First-principles data

La₂GeSiSe (#160) by r2SCAN+rVV10 -> calculated Eg 0.0 eV
platinum gallium arsenide (Pt₅GaAs) (#123) by DFT-r2SCAN -> calculated Eg 0.0 eV
rubidium silver fluoride (RbAgF₆) (#148) by DD-r2SCANH with spin-orbit coupling -> calculated Eg 5.9 eV
tantalum nickel silicide (Ta₄NiSi) (#97) by DFT (LDA) -> calculated Eg 0.0 eV
zinc-blende indium phosphide by DFT-HSE06 -> calculated Eg 1.4 eV [measured: band gap 1.34 eV (zincblende, 300 K)]
NaSr2SbS4 (Cm) by DFT-HSE06 -> calculated Eg 2.0 eV
BiZrSbS₅ (#8) by DFT-HSE06 -> calculated Eg 1.1 eV
Ca₂ScAsO₆ (#148) by DFT-r2SCAN -> calculated Eg 4.3 eV
HgBrF (#59) by DD-r2SCANH with spin-orbit coupling -> calculated Eg 2.9 eV
Li₃BrF₆ (#8) by DFT-HSE06 -> calculated Eg 5.3 eV
Sr2Pd3Ag (P63/mmc) by DFT-r2SCAN -> calculated Eg 0.0 eV
strontium calcium silver phosphide (SrCaAg₂P₂) (#164) by DFT-HSE06 -> calculated Eg 0.8 eV
strontium rhodium antimonide (SrRhSb) (#187) by DFT (LDA) -> calculated Eg 0.0 eV
sodium magnesium tin telluride (Na₂MgSnTe₄) (#31) by DFT-HSE06 -> calculated Eg 1.7 eV
NaHTe (#160) by DFT-HSE06 -> calculated Eg 2.8 eV
fluorite-type LaH2 (Fm-3m) by r2SCAN+rVV10 -> calculated Eg 0.0 eV [measured: band gap 0 eV (a metal, no gap)]
ZrTiTc2 (Fm-3m) by DFT-r2SCAN -> calculated Eg 0.0 eV
potassium tantalum vanadium oxide (K₃Ta₃V₂O₁₄) (#157) by an optimally tuned hybrid with spin-orbit coupling -> calculated Eg 4.5 eV
KBrCl₄ (#2) by DFT-r2SCAN -> calculated Eg 2.8 eV
Cs4OCl2 (C2/m) by DFT-HSE06 -> calculated Eg 2.9 eV
NbI2Cl3 (P21) by r2SCAN+rVV10 -> calculated Eg 1.7 eV
KAlTe2 (I-42d) by DFT-HSE06 -> calculated Eg 3.0 eV
zinc platinum oxide (ZnPtO₃) (#148) by DFT-HSE06 -> calculated Eg 3.3 eV
B3 aluminum antimonide by DFT-r2SCAN -> calculated Eg 1.5 eV [measured: band gap 1.6 eV (zincblende, 0 K)]